PET-OMat-S (machine-learned potential) predicts that tetragonal niobium nickel silicide NbNi₂Si₂ [#139] (on the lattice of ZrNi2Si2) has a wavenumber of the lowest-lying optical phonon at the Brillouin zone centre (negative if imaginary) of 119.2 cm-1. r2SCAN+D3(BJ)-ATM predicts that Ca3N2 [P-3m1] (+1.2% biaxial strain in the (10-10) plane) has a calculated direct gap E_g,dir of 2.592 eV. In the lab, unstrained Ca3N2 (α, anti-bixbyite, Ia-3) shows a band gap of 1.55 eV. RPA@r2SCAN predicts that hexagonal YScCO [#186] has a formation energy of -2.02 eV atom⁻¹. DFT (r2SCAN) gives tetragonal barium magnesium germanide BaMgGe [#129] a unit cell dimension a of 4.675 angstrom, a cell length c of 7.893 angstrom, a ρ_calc of 4.509 g cm⁻³, a ⟨d_NN⟩ of 3.052 angstrom and an average distance d_avg from Mg to the 4 nearest atoms of 2.843 angstrom. In experiments on it, a = 4.64, c = 7.92 Å (anti-PbFCl type) and the density is 4.54 g/cm³ (anti-PbFCl type, directly measured density). hybrid DFT (HSE06) gives trigonal zinc cadmium selenide ZnCd₂Se₃ [#156] (-3% uniaxial strain along [0001], other dimensions held) a wavenumber of the lowest-lying optical phonon at the Brillouin zone centre (negative if imaginary) of 22.98 cm-1. PET-OMat-S (machine-learned potential) gives rhombohedral thorium arsenide Th₃As₄ [#166] a wavenumber of the lowest-lying optical phonon at the Brillouin zone centre (negative if imaginary) of 53.69 cm-1. PET-MAD-S 1.6 (machine-learned potential) predicts that orthorhombic Be₂HgSSe₂ [#36] has a volume per atom of 19.5 Å3/atom. DFT (PBEsol) gives rhombohedral sodium lutetium oxide NaLuO₂ [#160] a volume per atom of 13.4 Å3/atom. SOGGA11 predicts that Ga2InNAs2 [Cm] has a DOS within ~0.4 eV of E_F of 0.108 states/eV per atom. hybrid DFT (HSE06) predicts that monoclinic lead selenide Pb₃Se₄ [#12] has a volume per atom of 30.3 Å3/atom. DFT (PBEsol) predicts that triclinic BeZnPb₂Sb₂As₂ [#1] has a volume per atom of 27.4 Å3/atom. DFT (r2SCAN) gives orthorhombic magnesium cadmium zinc oxide MgCdZn₂O₄ [#38] an average electron effective mass of 0.23 m_0. PET-MAD-S 1.6+D3(BJ) (machine-learned potential) gives hexagonal LuHBrI [#186] (remark: without LO-TO splitting) a top zone-centre optical mode of 1066 cm-1. DD-r2SCANH predicts that tetragonal magnesium aluminum telluride MgAl₂Te₄ [#111] (on the lattice of MgGa2Te4) has a calculated band gap of 2.77 eV. SG4 predicts that tetragonal CuGa₃P₂Se₂ [#115] has a wavenumber of the lowest-lying optical phonon at the Brillouin zone centre (negative if imaginary) of 50.87 cm-1. DFT (PBEsol) predicts that triclinic AgInSnTe₂Se₂ [#1] has a volume per atom of 30.2 Å3/atom. r2SCAN+D3(BJ) gives InAl2Te3 [C2/m] a harmonic mean of the directional hole effective masses of 0.473 m_0 and a max. Γ phonon freq. (computed cell) of 422.7 cm-1. DFT (r2SCAN) predicts that monoclinic Al-Co-Pt compound AlCo₃Pt₂ [#10] (on the lattice of FeCo3Pt2) (remark: doubtful: the cells may differ in a second way, such as a distortion that only some of them made, so their differences needn't come from the stated change) has a DOS within ~0.2 eV of E_F of 0.685 states/eV per atom and a spin polarisation near the Fermi level of -55.20 %. DFT (PBEsol) gives orthorhombic CdPbGeO₄ [#26] (+1.6% biaxial strain in the (100) plane) (remark: without LO-TO splitting) a top zone-centre optical mode of 491 cm-1. DFT (PBEsol) gives tetragonal Au-Cu compound Au₄Cu [#139] (remark: without LO-TO splitting) a top zone-centre optical mode of 201 cm-1. WC gives NaYS2 [P-3m1] a volume per atom of 22.6 Å3/atom. As measured, NaYS2 (R-3m) has a volume of 22.49 Å³/atom (302 K, diffraction). DFT (PBEsol) predicts that orthorhombic Hf-Nb-Zn-In compound Hf₄Nb₄ZnIn [#65] has a calculated band gap of 0.00 eV. r2SCAN+SOC predicts that tetragonal strontium iridium copper carbide Sr₂IrCuC [#123] has a volume per atom of 22.8 Å3/atom. DD-r2SCANH predicts that Sr2AlNbO6 [Fm-3m] (+1% biaxial strain in the (110) plane, other dimensions held) has a calculated direct gap E_g,dir of 5.400 eV.